- TaSb$_{2}$ (I4/mmm, tetragonal), same cell size and shape as HfSb$_{2}$: DFT (PBEsol) (remark: doubtful) mean Fermi velocity 7.275 10⁵ m/s
- CdCuAgGeSe$_{4}$ (I$\bar{4}$, tetragonal): PET-OMat-S (machine-learned potential) elastic constant C44 25.69 GPa, Poisson's ratio (Hill average) 0.341, longitudinal speed of sound in a polycrystal 3.712 km/s, transverse speed of sound in a polycrystal 1.822 km/s, elastic Debye temperature 206.9 K
- MgZn2SeTe2 (P3m1), +1.2% uniaxial strain along [0001]: DFT (r2SCAN) lattice constant a 4.275 Å, lattice constant c 10.70 Å, density 4.800 g/cm³, mean distance to the nearest neighbour 2.609 Å, shortest distance from Te to its first shell of neighbours 2.635 Å, longest distance from Te to its first shell of neighbours 2.724 Å
- SiGe$_{7}$ (P$\bar{4}$m2, tetragonal), -2% [110] uniaxial strain: GFN1-xTB (tight binding) volume 23.9 Å³/atom
- Zr2In (P63/mmc): DFT (r2SCAN) volume 22.4 Å³/atom
- In$_{2}$GeS (I$\bar{4}$2d, tetragonal): DFT (PBEsol) volume 27.5 Å³/atom
- FeNi (C2/m, monoclinic): PBEsol+SOC net magnetic moment 1.57 μB/atom; vs lab value: Fe0.5Ni0.5 (alloy, Fm-3m): saturation moment per atom 1.65 μB (magnetisation)
- Ti$_{4}$BN$_{3}$ (Pm$\bar{3}$m, cubic): DFT (PBEsol) density of states within about 0.2 eV of the Fermi level 0.359 states/eV per atom, shear modulus (Hill average) 186.8 GPa, Young's modulus (Hill average) 455.0 GPa, elastic constant C11 556.8 GPa, elastic constant C12 125.3 GPa, elastic constant C44 169.6 GPa
- MnW$_{3}$ (Cmmm, orthorhombic): AM05 formation energy 0.07 eV/atom
- Mo$_{2}$ZrO$_{8}$ (Pmn2$_{1}$, orthorhombic), -1% [010] uniaxial strain: hybrid DFT (HSE06) calculated band gap 4.62 eV
- SnSrN$_{2}$ (I$\bar{4}$2d, tetragonal): PBEsol+D3(BJ)-ATM calculated band gap 1.19 eV
- PtMo$_{3}$NbTa$_{3}$ (Pmmm, orthorhombic): DFT (r2SCAN) volume 16.6 Å³/atom